DFT results

When Ta$_{2}$Ni (I4/mmm) is calculated with r2SCAN, the atomic volume is 15.4 Å³ per atom. Experimentally, Ta2Ni (I4/mcm) has a volume of 15.55 Å³/atom (diffraction). When Zn$_{5}$SeTe$_{4}$ (R3m) is calculated with Stillinger-Weber (force field), the atomic volume is 27.2 Å³ per atom.